Simulation summary

Q: What does HSE06 give for BaMgLaTaO$_6$ in F$\bar{4}$3m, cubic?
A: The ΔE$_f$ is -3.2 eV per atom.

Q: What does r²SCAN+D3(BJ) give for NS2 in Im-3?
A: The isotropic shear modulus μ (Hill approximation) is 7.48 GPa, the E$_{VRH}$ is 19.25 GPa, the elastic modulus C$_{11}$ is 26.79 GPa, the elastic modulus C$_{12}$ is 9.18 GPa and the elastic modulus C$_{44}$ is 6.71 GPa.

Task: estimate the SevenNet-l3i5 (machine-learned potential) result for MnFe3PdNi3 in Imm2.
Answer: volume 12 Å3/atom

Task: estimate the MACE-MPA-0 (machine-learned potential) result for KNa$_2$YCl$_6$ in R3, rhombohedral (+3% equibiaxial strain in (0001)).
Answer: strain energy 4.569 meV/atom and mean in-plane normal stress in the tension-positive convention 0.799 GPa

Task: estimate the HSE06+BSE result for YSbO$_4$ in I4$_1$/amd, tetragonal.
Answer: ground-state direct-exciton binding energy 0.892 eV, photon energy of the first optically allowed exciton resonance 3.745 eV and n at 589 nm including e–h interaction 1.987

Task: estimate the PET-OMat-S (machine-learned potential) result for Ca$_4$Se$_3$ in R$\bar{3}$m, rhombohedral.
Answer: volume 29 Å3/atom

Task: estimate the PET-OMat-S (machine-learned potential) result for NbRu2Al6 in Fmmm (remark: without LO-TO splitting).
Answer: highest-frequency Γ mode without LO–TO splitting 381 cm^-1

Task: estimate the PET-OMAD-S+D3(BJ) (machine-learned potential) result for C$_{31}$H$_{19}$N$_3$ in Cc, monoclinic (remark: doubtful: the cell isn't fully relaxed).
Answer: volume 10 Å3/atom
As measured, it has a volume of 10.31 Å³/atom (102 K, diffraction).

Task: estimate the r²SCAN result for Ti2WAl2 in C2/m.
Answer: shortest Ti–X distance (X in the first shell) 2.686 Å and first-shell Ti bond distance (max.) 3.337 Å

Task: estimate the HSE06 result for Ni$_2$CuSn in Fm$\bar{3}$m, cubic (-2% equibiaxial strain in (111)).
Answer: density of states within about 0.2 eV of the Fermi energy 0.357 states/eV per atom, average electron speed at the Fermi level 9.230 10⁵ m/s, strain energy 10.60 meV/atom and mean in-plane normal stress in the tension-positive convention -6.742 GPa

Task: estimate the HISS result for Sr$_2$CoO$_3$Cl in P4/nmm, tetragonal (ferromagnetic).
Answer: calculated electronic band gap 0.0 eV

Q: What does PBEsol+DMFT give for double perovskite barium ferromolybdate in Fm$\bar{3}$m, cubic (-0.8% equibiaxial strain in (110))?
A: The largest persistent d-electron local moment in the paramagnet is 4.735 μB and the largest instantaneous d-shell moment m$_{inst}$ is 4.761 μB.

Task: estimate the PET-OMat-S+D3(BJ) (machine-learned potential) result for Pr$_2$Zr$_2$O$_5$S$_2$ in I4/mmm, tetragonal (under 7.5 GPa).
Answer: volume 17 Å3/atom

Q: What does MACE-MPA-0 (machine-learned potential) give for Ag$_3$AuO$_6$ in P1, triclinic?
A: The B$_0$ is 59 GPa.

Task: estimate the GGA-PBEsol result for CuInSn in P4mm, tetragonal (under 2 GPa).
Answer: a-axis lattice constant 3.151 Å, cell parameter along the c axis 11.89 Å, calculated density 8.355 g cm⁻³, nearest-neighbor distance averaged over all atoms 2.860 Å, shortest Cu–X distance (X in the first shell) 2.779 Å and first-shell Cu bond distance (max.) 3.583 Å

Task: estimate the GGA-PBEsol result for Pb2STe in R3m (R3m order with 38% unlike pairs).
Answer: volume 29 Å3/atom